CsNbCl₃ in P6₃/mmc by PET-OMat-S (machine-learned potential) → lowest ω_opt(Γ) (< 0 if imaginary) -157.2 cm^-1
In₂BP₂As in Cm by PBEsol → lowest ω_opt(Γ) (< 0 if imaginary) 46.52 cm^-1
CoAgCuAl in Pmmm by PBEsol → lowest ω_opt(Γ) (< 0 if imaginary) 128.6 cm^-1
W₇Ni in I4/mmm by EAM (force field) → lowest ω_opt(Γ) (< 0 if imaginary) 124.4 cm^-1
hexagonal lithium iodate, +2% uniaxial strain along [0001], other dimensions held by PBEsol → lowest ω_opt(Γ) (< 0 if imaginary) 104.0 cm^-1, orientationally averaged electronic relative permittivity εr,∞ 3.976, direction-averaged n(0) 1.994, refractive index difference ne − no -0.128 [experimental value: unstrained LiIO3 (P63): electronic permittivity = 3.06 (along c, measured optical dielectric tensor); unstrained LiIO3 (hexagonal, P63): refractive index = 1.883 (at 633 nm); unstrained LiIO3 (α, P63): size of the birefringence = 0.1406 (single crystal, at 1060 nm)]
TiTa2W6 in P-31m by SevenNet-0 (machine-learned potential) → lowest ω_opt(Γ) (< 0 if imaginary) 52.29 cm^-1
AgCd₆Sn in P4/mmm by PET-MAD-S 1.6 (machine-learned potential) → lowest ω_opt(Γ) (< 0 if imaginary) 20.15 cm^-1
Cs2Rb2Au2PAs in Pm by PET-OMat-S (machine-learned potential) → lowest ω_opt(Γ) (< 0 if imaginary) 10.38 cm^-1
SnAl₂O₄ in Cmcm by SevenNet-l3i5+D3(BJ) (machine-learned potential) → lowest ω_opt(Γ) (< 0 if imaginary) -225.9 cm^-1
CdZr₃O in Cmcm by PET-MAD-S 1.6 (machine-learned potential) → lowest ω_opt(Γ) (< 0 if imaginary) 75.00 cm^-1
Ba2RuHgO6 in Fm-3m by MACE-MPA-0 (machine-learned potential) → lowest ω_opt(Γ) (< 0 if imaginary) -144.7 cm^-1
Cs₃RhF₆ in R3̄ by PET-MAD-S 1.6 (machine-learned potential) → lowest ω_opt(Γ) (< 0 if imaginary) 51.22 cm^-1
Mn₇LiCu₄ in Pmm2 by SevenNet-0 (machine-learned potential) → lowest ω_opt(Γ) (< 0 if imaginary) 65.15 cm^-1
Ca₂YO₃ in P3̄m1 by PBEsol → lowest ω_opt(Γ) (< 0 if imaginary) 145.5 cm^-1
TiSe in P63/mmc, on the lattice of TiPo by r2SCAN → lowest ω_opt(Γ) (< 0 if imaginary) -65.56 cm^-1
Al₄Ti₃C₆ in R3̄m by SevenNet-l3i5 (machine-learned potential) → lowest ω_opt(Γ) (< 0 if imaginary) 105.8 cm^-1